First-principles data

[PBEsol] α-SnS (space group Pnma), -2% biaxial strain in the (100) plane (remark: doubtful: it relaxed to a cell whose proportions differ from the given one's by over 8%): strain energy = 5.691 meV/atom, ⟨σ∥⟩ (tension positive) = -1.989 GPa
[PBEsol] Ta2GeSi3 (space group Amm2): K0 = 185 GPa
[MACE-MPA-0 (machine-learned potential)] HfAs (space group R3m): volume per atom = 19.8 Å³/atom
[r2SCAN+rVV10] Hf6N2O (space group P-31m): volume per atom = 15.2 Å³/atom
[r²SCAN] TiWPtAl3 (space group Amm2) (remark: without LO-TO splitting): ω_max(Γ) = 380 cm⁻¹
[PBEsol] SnPbK2As2 (space group P3m1): K0 = 25 GPa
[r2SCAN+SOC] Au2RuCo (space group I-4m2): calculated energy gap = 0.00 eV
[HSE06] β-NaFeO2-type MgSiN2: calculated Eg (direct) = 6.009 eV [experiment: MgSiN2 (Pna21): smallest direct gap = 6.35 eV (film, optical transmittance)]
[MACE-MPA-0 (machine-learned potential)] ScBiS2 (space group C2/c), -0.8% uniaxial strain along [010]: strain energy = 0.219 meV/atom, longitudinal stress in uniaxial tension (+) or compression (−) = -0.368 GPa
[MGGAC] In2Ga2SbAs3 (space group R3m): calculated Eg (direct) = 0.651 eV
[PBEsol] Ga5RhZr3 (space group P-62m): ρ(300 K) = 46.7 μΩ-cm
[r2SCAN+D3(BJ)] Ga2In2TeS5 (space group Cm): average S nearest-neighbor distance = 2.289 Å, average Te nearest-neighbor distance = 2.574 Å
[PET-MAD-S 1.6 (machine-learned potential)] Zn4PdHf (space group P4/mmm): lowest q = 0 optical phonon frequency ν_opt (minus sign if imaginary) = 75.98 cm⁻¹
[r²SCAN] CdSn4SeTe4 (space group R3m), on the lattice of Sn4GeSeTe4 (remark: doubtful: the gap is so narrow that the bands may be crossed or inverted): calculated energy gap = 0.06 eV
[PET-OMAD-S (machine-learned potential)] MgGeBi2 (space group I-42d) (remark: without LO-TO splitting): ω_max(Γ) = 225 cm⁻¹
[r²SCAN] AuAlS2 (space group R-3m): heat of formation = -0.88 eV atom⁻¹
[r2SCAN+rVV10] Sr2SiO4 (space group P2_1/m): heat of formation = -3.28 eV atom⁻¹ [experiment: Sr2SiO4 (phase not stated): formation enthalpy = -2304.5 kJ/mol, or -3.4121 eV/atom (298 K)]
[r²SCAN] ZnCd2MgO4 (space group Pmm2): volume per atom = 13.9 Å³/atom
[PET-MAD-S 1.6 (machine-learned potential)] ZnHg3S2Te2 (space group R3m): volume per atom = 28.9 Å³/atom
[RPA@r2SCAN] AgTi2B2 (space group Cmmm): heat of formation = -0.56 eV atom⁻¹
[HISS] ZnHgPb2S4 (space group P3m1), on the lattice of Cd2HgZnS4: calculated energy gap = 1.18 eV
[PBEsol] BaSi2 (space group P4_332), +1.5% uniaxial strain along [001]: strain energy = 1.065 meV/atom, longitudinal stress in uniaxial tension (+) or compression (−) = 0.909 GPa
[LDA] Al4TeSeS2Br4 (space group P1) (remark: doubtful: it includes the strain energy of another functional's geometry): mixing energy relative to Al2SeSBr2 and Al2TeSBr2 in the P-1 structure = 3.996 meV/atom
[PET-OMAD-S (machine-learned potential)] CaHfN2 (space group I41/amd): heat of formation = -1.65 eV atom⁻¹